Calculated properties

According to r²SCAN, AgHgVO4 (Pc) has a magnetization M of 0.00 μ_B/atom. At the r2SCAN+rVV10 level, CsMn2SbO (I4mm) shows a formation energy of -0.88 eV per atom. At the r2SCAN+rVV10 level, Cd3GaSb3 (P21/c) shows a formation energy of -0.05 eV per atom. According to a learned potential, at 300 K with vibrations, on a structure that the potential relaxed and DFT didn't, RhPSe (P213) has a volume at 300 K from a machine-learned potential including vibrational effects of 16.16 Å3/atom. At the r²SCAN level, SrCuF6 (R-3m) (remark: the magnetic order is undecided) shows a magnetization M of 0.12 μ_B/atom. According to r²SCAN, Zr6CuAs2 (P-62m) has a magnetization M of 0.00 μ_B/atom. At the r²SCAN level, Ca4AuHg3 (P4/mmm) shows a magnetization M of 0.00 μ_B/atom. According to r2SCAN+U, Sr2MnRuO6 (P4/mcc) has a magnetization M of 0.00 μ_B/atom. According to r²SCAN, SrRuN2 (P4/mmm) has a formation energy of -0.42 eV per atom. At the optB86b-vdW level, Ga2SnBr8 (C2/m) shows a formation energy of -0.78 eV per atom. At the r2SCAN+rVV10 level, CaAgBi (Pnma) shows a density of 7.57 g/cm^3, a cohesive energy of 3.28 eV per atom and an electronic DOS g(EF) of 0.004 per eV per atom. According to r2SCANh, Tl3Bi2O4Br3 (P4/mmm) has a calculated minimum direct band gap of 2.82 eV, a density of 8.43 g/cm^3 and a formation energy ΔEcp relative to the most competing phases of 5 meV per atom. At the r2SCAN+rVV10 level, rock salt lead telluride shows a formation energy of -0.49 eV per atom. Measurements on it find a formation enthalpy of -70.3 kJ/mol. According to PBE, ScOs4B4 (F-43m) (nonmagnetic calculation) has a cell volume per atom of 12.1 Å3/atom. According to PBE, cubic GaMo4S8 has a site magnetic moment (max.) of 0.16 μ_B, a magnetization of 0.05 T, an abs((N_↑ − N_↓)/(N_↑ + N_↓)) at EF of 78 % and an energy gain of the FM state over the most stable alternative spin configuration of 6 meV per magnetic atom. According to r²SCAN, purple plague (AuAl2) (I4/mcm) has a cell volume per atom of 17.3 Å3/atom. Experiment gives AuAl2 (Fm-3m) a volume of 18.00 Å³/atom (diffraction). At the r2SCAN+U level, Ba5Co5O14 (C2) (remark: the magnetic order is undecided) shows a magnetization M of 0.38 μ_B/atom. According to r2SCAN+rVV10, MgPdI4 (Cm) has a cell volume per atom of 37.0 Å3/atom. According to r2SCAN+U, SrNiF6 (R-3) has a calculated bandgap of 2.78 eV. At the the RPA on the volume (on PBEsol's orbitals) level, Li2Ca(CO3)2 (R-3) shows a V_RPA of 10.80 Å3/atom. At the r²SCAN level, Re4CoIr (Amm2) shows a density of 19.85 g/cm^3, a formation energy ΔEcp relative to the most competing phases of 73 meV per atom, a cohesive energy of 7.09 eV per atom and an electronic DOS g(EF) of 0.65 per eV per atom. According to rev-vdW-DF2, SO3Cl2 (P21) has a density of 2.09 g/cm^3 and a formation energy ΔEcp relative to the most competing phases of 110 meV per atom. At the G0W0 with spin-orbit coupling level, Hg3Te2I2 (C2) shows a calculated bandgap of 2.40 eV. Experiment gives Hg3Te2I2 (C2/c) a band gap of 1.93 eV. According to r²SCAN, NpNi (Fd-3m) (no spin) has a density of 17.45 g/cm^3, a cohesive energy of 4.64 eV per atom and an electronic DOS g(EF) of 1.356 per eV per atom. At the RPBE level, antiperovskite CoNi3N (compare: elements) shows a GGA-RPBE atomic volume of 10.78 Å3/atom, a formation energy computed using the RPBE functional of 0.216 eV per atom and a maximum local magnetic moment (RPBE) of 2.03 μ_B. According to r²SCAN, KBaYF6 (F-43m) has a barium p-band centre (occupied states only) of -7.90 eV. At the r2SCAN+rVV10 level, RbFe2Cl2F5 (P21/m) shows a formation energy of -2.32 eV per atom. According to r²SCAN, Pd2As (P63/mmc) has a magnetization M of 0.00 μ_B/atom. At the r²SCAN level, MgPt (P4/mmm) shows a bulk modulus of 138 GPa. At the r2SCANh level, rock-salt CoO (Fm-3m) shows a calculated bandgap of 2.62 eV. At the HSE06 level, calcium hexafluorosilicate (CaSiF6) (R-3) shows a formation energy of -3.67 eV per atom. Experimentally, CaSiF6 (tetragonal) has a formation enthalpy of -2824 kJ/mol (298.15 K). According to r²SCAN, La2EuO3I3 (Pmmn) (remark: the magnetic order is undecided) has a site magnetic moment (max.) of 6.08 μ_B, a magnetization of 0.29 T and an energy gain of the FM state over the most stable alternative spin configuration of 0.0 meV per magnetic atom.